DFT results

Compound, Space group, System, expt., Method, Calculated smallest direct gap [eV]
CsGeSbBr₆, P312, -, -, MS2, 2.986
ScNaS₂, P-3m1, -, -, WC+SOC, 2.308
Hg₃PI₃, Pm, -, -, PBEsol+D3(BJ), 0.745
Ta₂MgO₆, Amm2, -, Ta2MgO6 (P42/mnm): band gap 4.28 eV (absorption edge in optical transmission), HSE06, 5.486
Al2Ga2SbAs3, Pmm2, "+1.5% biaxial strain in the (001) plane, other dimensions held", -, PBEsol, 0.436
CdNa₂SiSe₄, I-4, -, -, r2SCAN-L, 2.451
AlIn3Si2S2, C2, -, -, HSE06, 1.603
NbTaIn₂O₈, P2, under biaxial strain of +0.75% in the (010) plane, -, vdW-DF2, 3.431